First-principles data

GGA-PBE run on LiCrPBr [P3m1], +4.5% biaxial strain in the (0001) plane, other dimensions held finished: computed band gap = 0.41 eV
GW (G₀W₀@PBE) run on Sn4SSeTe2 [Pm] finished: computed band gap = 0.96 eV
MS2 run on CoNi3Si8 [Pm-3m, #221], +1.6% biaxial strain in the (110) plane, other dimensions held finished: computed band gap = 0.00 eV
HSE06@PBE run on CdBr2 [P-3m1, #164] finished: computed band gap = 3.85 eV [experiment: CdBr2 (R-3m): band gap 4.5 eV]
GGA-PBE run on Ba2HfZrO6 [P4/mmm] finished: computed band gap = 3.32 eV
WC run on MoRu2 [Fd-3m] finished: computed band gap = 0.00 eV
HSE06@PBE run on CsCl [F-43m, #216] finished: computed band gap = 5.65 eV [experiment: CsCl (CsCl type, Pm-3m): band gap 8.3 eV (mostly low-temperature values)]
HSE06@PBE run on SnCSi2O8 [C2], +1.5% biaxial strain in the (010) plane finished: computed band gap = 4.74 eV
GLLB-SC run on tetragonal BaTiO3 [P4mm], +1% uniaxial strain along [100] finished: computed band gap = 3.78 eV [experiment: unstrained BaTiO3 (perovskite, P4mm): band gap 3.3 eV (approximate)]
HSE06@PBE run on GaIn2BP4 [Pm, #6] finished: computed band gap = 0.82 eV
LDA run on Sn4GeSi7 [Cm, #8], +2% uniaxial strain along [010] finished: computed band gap = 0.00 eV
r²SCAN run on AgSnF6 [P-1, #2] finished: computed band gap = 0.00 eV
GGA-PBEsol run on PdMg [R-3m] finished: computed band gap = 0.00 eV
GGA-PBE run on SiGe7 [Pmm2], +2% biaxial strain in the (100) plane, other dimensions held finished: computed band gap = 0.00 eV
vdW-DF-C09 run on Mg10AlBi [C2] finished: computed band gap = 0.00 eV
r²SCAN run on HfZr2TaSi4 [Pmmm, #47] finished: computed band gap = 0.00 eV
HSE run on FeInO3 [R32, #155] (remark: not the ground state) finished: computed band gap = 3.17 eV
HSE run on ordered Mg0.5Zn0.5Se [P3m1, #156], +0.8% biaxial strain in the (0001) plane finished: computed band gap = 2.58 eV
r²SCAN run on Nb3AsP2 [Cm], -1% biaxial strain in the (010) plane finished: computed band gap = 0.00 eV
HSE06@PBE run on GeSiO4 [C2/c] finished: computed band gap = 6.09 eV
PW91 run on AgBiCl4, sheet finished: computed band gap = 1.80 eV
HSE06@PBE run on ordered AlP0.5As0.5 [P3m1, #156], -3% uniaxial strain along [0001], other dimensions held finished: computed band gap = 2.28 eV
HSEsol run on ordered Zr0.25Ti0.75O2 [C222, #21] finished: computed band gap = 3.64 eV
HSEsol run on Sc2Ge2Te5 [P-3m1], +2.4% uniaxial strain along [11-20] finished: computed band gap = 0.97 eV
rev-vdW-DF2 run on Al4C2Ge [R3m, #160] finished: computed band gap = 0.00 eV
GGA-PBE run on Lu3AsSe3 [R3m, #160] finished: computed band gap = 0.72 eV
r²SCAN run on Ru2CoNiSi8 [Cm, #8], -2% uniaxial strain along [001] finished: computed band gap = 0.00 eV
GGA-PBEsol run on ordered InP0.5As0.5 [P-4m2, #115], -0.5% biaxial strain in the (001) plane (remark: doubtful: the gap is so narrow that the bands may be crossed or inverted) finished: computed band gap = 0.10 eV
GGA-PBEsol run on tetragonal TlS [I4/mcm, #140], on the lattice of TlSe finished: computed band gap = 0.48 eV [experiment: unstrained TlS (I4/mcm): band gap 0.9 eV]
r²SCAN run on La2AgZnSb4 [P-4m2], -1% biaxial strain in the (001) plane finished: computed band gap = 0.00 eV
GGA-PBE run on Mo2S3Se [P3m1] finished: computed band gap = 0.67 eV [experiment: Mo2S3Se (alloy, P63/mmc): optical gap 1.79 eV (1 layer, photoluminescence)]
HSE run on YAl3Ga2N6 [P3m1, #156] finished: computed band gap = 1.61 eV